Q: What does PET-OMAD-S (machine-learned potential) give for Sc7InN8 [C2/m] (remark: without LO-TO splitting)?
A: The highest optical phonon frequency at Γ is 624 cm^-1.

Task: estimate the PET-MAD-S 1.6 (machine-learned potential) result for BaAl2HfO6 [P4/mmm] (at 5 GPa) (remark: without LO-TO splitting).
Answer: highest optical phonon frequency at Γ 902 cm^-1

Q: What does DFT (LDA) give for CsCl-type CsI (remark: without LO-TO splitting)?
A: The highest optical phonon frequency at Γ is 73 cm^-1.
Experiment gives it a highest zone-centre phonon of 63.71 cm⁻¹ (measured phonon dispersion).

Q: What does GFN1-xTB (tight binding) give for B4N3P [P-6m2] (remark: doubtful: it relaxed to a cell whose proportions differ from the given one's by over 8%; without LO-TO splitting)?
A: The highest optical phonon frequency at Γ is 1739 cm^-1.

Task: estimate the PET-OMat-S (machine-learned potential) result for Li3As [Fm-3m] (remark: without LO-TO splitting).
Answer: highest optical phonon frequency at Γ 377 cm^-1

Task: estimate the PBE+D3(BJ) result for Mo2SeTe3 [P3m1] (+2% uniaxial strain along [11-20], other dimensions held) (remark: without LO-TO splitting).
Answer: highest optical phonon frequency at Γ 311 cm^-1

Q: What does DFT-PBE give for MgPbSSe [R3m] ((11-20)-plane biaxial strain: -2.4%, cell clamped out of plane) (remark: without LO-TO splitting)?
A: The highest optical phonon frequency at Γ is 243 cm^-1.

Task: estimate the DFT-PBE result for GaAl2Sb3 [I-4m2] (uniaxially strained by +1% along [001], zero transverse strain) (remark: without LO-TO splitting).
Answer: highest optical phonon frequency at Γ 324 cm^-1

Q: What does DFT-PBE give for fluorite-type CoSi2 [Fm-3m] (+2.4% biaxial strain in the (001) plane, other dimensions held) (remark: without LO-TO splitting)?
A: The highest optical phonon frequency at Γ is 308 cm^-1.

Task: estimate the DFT-PBE result for RbZnScN2 [P-4m2] (remark: without LO-TO splitting).
Answer: highest optical phonon frequency at Γ 471 cm^-1

Q: What does DFT-PBEsol give for MgZnSe2 [R3m] (ε_[0001] = -1.5%, uniaxial) (remark: without LO-TO splitting)?
A: The highest optical phonon frequency at Γ is 298 cm^-1.

Task: estimate the PET-MAD-S 1.6 (machine-learned potential) result for Ag2FCl [P4/mmm] (remark: without LO-TO splitting).
Answer: highest optical phonon frequency at Γ 254 cm^-1

Task: estimate the DFT-r2SCAN result for InAlP2 [P-4m2] (+0.8% (001) biaxial strain) (remark: without LO-TO splitting).
Answer: highest optical phonon frequency at Γ 408 cm^-1

Q: What does DFT-r2SCAN give for rock-salt LiCl [Fm-3m] (-2% biaxial strain in the (001) plane) (remark: doubtful; without LO-TO splitting)?
A: The highest optical phonon frequency at Γ is 285 cm^-1.
As measured, LiCl (Fm-3m) has a highest zone-centre phonon of 201 cm⁻¹ (film, far-infrared transmission).

Task: estimate the PET-OMAD-S (machine-learned potential) result for HfW3C4 [P-43m] (remark: without LO-TO splitting).
Answer: highest optical phonon frequency at Γ 714 cm^-1

Task: estimate the MACE-MPA-0 (machine-learned potential) result for SrTl [Pm-3m] (remark: without LO-TO splitting).
Answer: highest optical phonon frequency at Γ 82 cm^-1

Q: What does DFT-r2SCAN give for purple plague (AuAl2) [Fm-3m] (+1% uniaxial strain along [111]) (remark: without LO-TO splitting)?
A: The highest optical phonon frequency at Γ is 262 cm^-1.

Task: estimate the PBE+D3(BJ) result for CdCl2 [R-3m] (ε_[1-100] = +0.75%, uniaxial) (remark: without LO-TO splitting).
Answer: highest optical phonon frequency at Γ 224 cm^-1

Q: What does BLYP give for YNiBi [F-43m] (in the unit cell of YPtBi) (remark: without LO-TO splitting)?
A: The highest optical phonon frequency at Γ is 116 cm^-1.

Q: What does PBE+D3(BJ) give for HfSSe [P3m1] (ε_[11-20] = -1%, uniaxial) (remark: without LO-TO splitting)?
A: The highest optical phonon frequency at Γ is 307 cm^-1.

Task: estimate the AM05 result for orthorhombic tridymite (SiO2) [C2221] (remark: without LO-TO splitting).
Answer: highest optical phonon frequency at Γ 1209 cm^-1
Experiment gives SiO2 (rutile (stishovite), P42/mnm) a highest zone-centre phonon of 967 cm⁻¹ (Raman scattering).

Task: estimate the SevenNet-l3i5 (machine-learned potential) result for Au3TaSe3S [R3m] (remark: without LO-TO splitting).
Answer: highest optical phonon frequency at Γ 350 cm^-1

Q: What does DFT-PBE give for HP3-SiS2 (remark: without LO-TO splitting)?
A: The highest optical phonon frequency at Γ is 529 cm^-1.
When SiS2 (bulk chain structure of edge-sharing tetrahedra, Ibam) is measured, the highest zone-centre phonon is 630 cm⁻¹ (Raman).

Task: estimate the PET-OMat-S (machine-learned potential) result for FeAl [Pm-3m] (-0.8% (001) biaxial strain) (remark: without LO-TO splitting).
Answer: highest optical phonon frequency at Γ 348 cm^-1